DFT results

## orthorhombic HfTi₂N₂ (Immm), (010) face, d_slab = 6.1 Å
HSE12s+SOC results
density of states within about 0.2 eV of the Fermi energy: 0.362 states/eV per atom

## cubic CrAl₁₂ (Im3̄), (001) face, d_slab = 11.2 Å
rMS-RPBEl results
remark: doubtful: it includes the strain energy of another functional's geometry
E_surf: 1.24 J/m2

## BaAgSeF (P4/nmm), (100) surface, 4.3 Å film
DFT-PBEsol results
E_surf: 0.57 J/m2

## tetragonal Ru₄IrNiAl₄ (P4mm), (110) face, d_slab = 6.2 Å
DFT (LDA) results
calculated E_gap: 0.00 eV

## L10 CoPt (P4/mmm)
r2SCAN+rVV10 results
density of states within about 0.4 eV of the Fermi energy: 0.821 states/eV per atom
spin polarisation in the vicinity of the Fermi level: -63.91 %
maximum site-projected spin moment: 2.159 Bohr magnetons
expt.: ordered moment 1.7 μB (for Co, on a powder)

## tetragonal Sr₄Sb₂O (I4mm), (100) face, d_slab = 12.3 Å
MACE-MPA-0 (machine-learned potential) results
remark: doubtful
E_surf: 0.61 J/m2

## orthorhombic W₂VReS₈ (Pmm2), neutral S self-interstitial, vs. pure elements, 24 atoms/cell
HSE06+D3(BJ) results
remark: doubtful: it includes the strain energy of another functional's geometry
defect formation enthalpy ΔH_f: 1.94 eV

## rhombohedral Sr₂SnPbH₁₂ (R3̄)
DFT-HSE06 results
remark: doubtful: it includes the strain energy of another functional's geometry
ΔE_mix vs. R3̄ SrPbH₆ and R3̄ SrSnH₆: 0.879 meV atom⁻¹

## cubic Cs₂KRhCl₆ (Fm3̄m), (110) face, d_slab = 7.4 Å
MACE-MPA-0 (machine-learned potential) results
E_surf: 0.22 J/m2

## Ge₂PtSe₂Te₂, substitutional Bi impurity at the Ge site in a sheet, sublattice concentration 1/10
DFT-r2SCAN results
electron work function: 5.21 eV

## Cr₄Al, (110)-oriented film, ~9 Å thick ({310} of the parent cubic lattice)
DFT (LDA) results
calculated E_gap: 0.00 eV

## Mg2ZnO3 (P2/m)
optPBE-vdW results
K_0: 157 GPa

## triclinic Pt₁₄BiSi₂₀ (P1), near configuration
DFT-r2SCAN results
remark: doubtful: the cells may differ in a second way, such as a distortion that only some of them made, so their differences needn't come from the stated change
binding energy E_b of the defect pair (negative for attraction): -0.127 eV

## hexagonal SrMg₃Ag₂ (P6/mmm), neutral Sr-site vacancy, vs. pure elements, 36 atoms/cell
DFT-r2SCAN results
defect formation enthalpy ΔH_f: 2.71 eV

## tetragonal NaAgIn₂Te₄ (I4̄), substitutional Pb impurity at the Ag site, sublattice concentration 1/4
DFT-HSE06 results
remark: doubtful: it includes the strain energy of another functional's geometry
substitution energy E_sub: 1.18 eV

## orthorhombic InSbSe₃ (Cmc2₁)
HSE06+D3 results
lattice parameter a: 3.929 Å
unit cell dimension b: 19.98 Å
c: 6.844 Å
ρ_calc: 5.855 g/cm³
mean NN distance: 2.708 Å
mean spacing of neighbouring layers: 9.987 Å
expt.: InSbSe3 (α, orthorhombic): density 6.16 g/cm³

## monoclinic TaW₂ (C2/m)
PET-MAD-S 1.6 (machine-learned potential) results
volume per atom: 16.6 Å3/atom

## Ti3ZnCN (P-3m1), neutral Zn-on-Ti antisite (next to 3 N), 48-atom cell
HISS results
density of states within about 0.4 eV of the Fermi energy: 0.290 states/eV per atom

## cubic ScPt₇ (Fm3̄m), neutral Sc-on-Pt antisite defect (next to 12 Pt), simulation box of 32 atoms
MVS results
density of states within about 0.4 eV of the Fermi energy: 0.836 states/eV per atom

## orthorhombic MoSTe (Pmmn), two-dimensional crystal, 1-layer
r2SCAN+D3(BJ)-ATM results
cleavage energy: 0.30 J/m2

## monoclinic CsMgTlTe₂ (C2/m), (010) face, d_slab = 7.0 Å
DFT-r2SCAN results
electron affinity (EA): 2.15 eV

## MgCoPd6 (P4/mmm), Pt substituting for Pd (next to 4 Mg and 8 Pd), 1 in 24
WC results
density of states within about 0.4 eV of the Fermi energy: 1.104 states/eV per atom
spin polarisation in the vicinity of the Fermi level: -32.51 %
M_tot per cell: 12.35 Bohr magnetons
maximum site-projected spin moment: 2.053 Bohr magnetons

## trigonal AuInSb (P3m1), (112̄0) face, d_slab = 8.1 Å
DFT-HSE06 results
calculated E_gap: 0.00 eV

## tetragonal RbLiWO₄ (I4̄), (100) face, d_slab = 5.8 Å
SG4 results
electron affinity (EA): 1.17 eV

## monoclinic Ba₂BiNbO₆ (C2/c), substitutional Zr impurity at the Bi site, sublattice concentration 1/4
mBEEF results
M_tot per cell: 1 Bohr magnetons
maximum site-projected spin moment: 0.580 Bohr magnetons

## trigonal CoPt₂O₆ (P3̄1m), (112̄0) face, d_slab = 10.2 Å
DFT-HSE06 results
magnetization M: 0.44 μB per atom

## monoclinic Hf₃WAl₈ (Cm), neutral Hf-on-Al antisite defect (site 1 of 4), simulation box of 36 atoms
DFT-HSE06 results
density of states within about 0.4 eV of the Fermi energy: 0.388 states/eV per atom

## Li2H6SO3 (Amm2)
HSE06+D3 results
electron effective mass: 0.44 m0

## monoclinic FeCoP₄ (P2/m), neutral Fe-site vacancy, simulation box of 24 atoms
DFT-PBEsol results
average nearest-neighbor outward relaxation at the defect site: -0.073 Å
largest displacement of a host atom: 0.208 Å

## tetragonal YZrCo₂ (P4/mmm), (110) face, d_slab = 6.8 Å
DFT (LDA) results
remark: doubtful
maximum site-projected spin moment: 0.000 Bohr magnetons

## HfVS4 (P-3m1)
DFT-PBEsol results
density of states within about 0.4 eV of the Fermi energy: 0.407 states/eV per atom
spin polarisation in the vicinity of the Fermi level: 77.37 %
maximum site-projected spin moment: 1.365 Bohr magnetons

## rhombohedral SrAu₄CuGa₂ (R3̄m), (101̄0) face, d_slab = 5.1 Å
DFT-HSE06 results
remark: doubtful
density of states within about 0.2 eV of the Fermi energy: 0.352 states/eV per atom